Simulation summary

Y2Sc4SiS5 (Cmmm) / r²SCAN / incompressibility 94 GPa
tetragonal chromium monoboride / r²SCAN (remark: the magnetic order is undecided) / maximum on-site magnetic moment 0.45 Bohr magnetons / saturation magnetization 0.00 T / abs(P(E_F)) 0.00 % / energetic preference for ferromagnetism over the lowest-lying alternative ordering -2 meV per magnetic atom
CdZnSeS (R3m) / r²SCAN / density 5.00 g cm⁻³ / E_hull (compound itself excluded from the hull) 86 meV atom⁻¹ / cohesive energy 2.79 eV/atom
Bi8Zr3Ti5O28 (P1), (-112) surface / r²SCAN / surface formation energy 0.77 J m-2
Ta2V3Si (P63/mmc), (0001) surface / r²SCAN / surface formation energy 2.91 J m-2
NaLiMgAlBTe5 (C2221) / B3LYP / calculated bandgap energy 3.30 eV
Mg2SiO4 (I-42d) / r2SCAN, at 300 K with vibrations / vibrationally corrected r²SCAN volume at 300 K 11.11 Å^3/atom [measured: Mg2SiO4 (Pnma): volume = 10.34 Å³/atom (296 K, diffraction)]
ordered Ge0.125Si0.875C (P3m1) / HSE / E_form -0.19 eV/atom